DFT results

| formula | space group | system | experiment | functional | remark | result |
|---|---|---|---|---|---|---|
| Ba2Ag2AsBi | No. 187 | - | - | PET-MAD-S 1.6 (machine-learned potential) | - | volume 30.6 Å³ per atom |
| In3BAl2Sb6 | Pmm2 | - | - | SevenNet-0 (machine-learned potential) | - | formation energy 0.03 eV per atom |
| SrYAuSTe2 | No. 63 | in the SrLaAuSTe2 lattice | - | PBEsol | without LO-TO splitting | highest zone-center phonon frequency 209 cm⁻¹ |
| Ba4Zn3Bi3 | Cm | - | - | PBEsol | - | transverse speed of sound in a polycrystal 1.306 km/s; elastic Debye temperature 134.8 K |
| Na6O2S | P-31m | - | - | PBEsol | - | volume 20.2 Å³ per atom |
| MoWTe4 (molybdenum tungsten telluride) | No. 187 | superlattice, 1/1 stacking | - | rVV10 | - | formation energy -0.08 eV per atom |
| ZrHf2SSe5 | No. 156 | P = 0.5 GPa | - | DSH | - | theoretical band gap 1.15 eV |
| MgZn4SSe4 | I-4m2 | +1% uniaxial strain along [001] | - | optB88-vdW | - | energy relative to the unstrained cell 0.387 meV/atom; uniaxial stress, positive in tension 0.434 GPa |
| KRhF6 | R-3 | at 5 GPa | - | PBEsol+DMFT | - | largest lasting moment of a d shell in the paramagnet 1.663 μB; largest instantaneous moment of a d shell 2.026 μB |
| YZnAsO | No. 166 | - | - | PBEsol+U | - | hole mass (harmonic mean over directions) 0.306 m_e |
| Al4NAs3 | No. 38 | - | - | r2SCAN | without LO-TO splitting | highest zone-center phonon frequency 555 cm⁻¹ |
| FeNi3S4 (iron nickel sulfide) | No. 215 | - | - | r2SCAN+rVV10 | doubtful | formation energy -0.51 eV per atom |
| Nb-Au compound Nb3Au2 | No. 139 | -1.2% isotropic strain within the (001) plane | - | HSE06 | - | density of states within about 0.2 eV of the Fermi level 0.517 states/eV per atom; energy relative to the unstrained cell 4.747 meV/atom; mean in-plane stress, positive in tension -3.577 GPa |
| SrGeAs2O8 | No. 12 | - | - | PBEsol | - | theoretical band gap 2.88 eV |
| Mg-Ir-Sn compound MgIr2Sn2 | No. 164 | -0.75% isotropic strain within the (11-20) plane | - | HISS+SOC | - | volume 18.2 Å³ per atom |
| SrMnSnSb (strontium manganese tin antimonide) | No. 63 | - | - | r2SCAN | - | density of states within about 0.4 eV of the Fermi level 0.435 states/eV per atom; spin polarisation near the Fermi level -9.39 %; highest zone-centre vibration of the computed cell 194.5 cm⁻¹; largest spin moment on one atom 4.179 μB |
| rutile VO2 | P42/mnm | +1.5% biaxial strain in the (110) plane | unstrained VO2 (low-temperature phase, P21/c): highest zone-centre phonon 710 cm⁻¹ (infrared-active, E perpendicular to a_m, infrared spectroscopy) | PBEsol | without LO-TO splitting | highest zone-center phonon frequency 673 cm⁻¹ |
| NaAlTe2 (sodium aluminum telluride) | No. 5 | - | - | r2SCANh | - | theoretical band gap 3.04 eV |
| InGaAl2N3As | Cm | - | - | LDA | - | volume 13.9 Å³ per atom |
| Cu3SbS4 | No. 215 | - | - | optPBE-vdW | - | density of states within about 0.4 eV of the Fermi level 0.462 states/eV per atom |
| cotunnite (PbCl2) | Pnma | - | a = 7.605 Å (compiled crystal data, on the paper's own axes), density 5.85 g/cm³ (293 K) | PBEsol | - | lattice constant a 7.539 Å; lattice constant b 4.485 Å; lattice constant c 9.066 Å; density 6.025 g/cm³; mean distance to the nearest neighbour 2.849 Å |
| Ta-Cr compound Ta4Cr | No. 166 | - | - | r2SCAN | - | density 15.39 g/cm³; mean distance to the nearest neighbour 2.720 Å; lattice constant a 4.555 Å; lattice constant c 13.97 Å; mean distance from the Cr site to its 8 nearest neighbours 2.746 Å |
| Ca-Ga-Zn compound Ca2Ga3Zn | No. 8 | - | - | PET-OMAD-S (machine-learned potential) | - | formation energy -0.51 eV per atom |
| V3C2N | No. 71 | +0.5% isotropic strain within the (001) plane | - | r2SCAN | - | longest distance from C to its first shell of neighbours 2.071 Å; strain normal to the (001) plane -0.305 % |